We ran PBEsol on ordered GaP0.5Sb0.5 (P3m1) and found that its mean density of states in a window of roughly ±0.2 eV centred on EF is 0.057 states/eV per atom.

We ran PET-OMat-S (machine-learned potential) on wurtzite InAs (remark: without LO-TO splitting) and found that its highest-frequency Γ mode without LO–TO splitting is 199 cm⁻¹. In experiments on InAs (P63mc), the highest zone-centre phonon is 217.2 cm⁻¹ (nanostructure, 78 K, Raman scattering).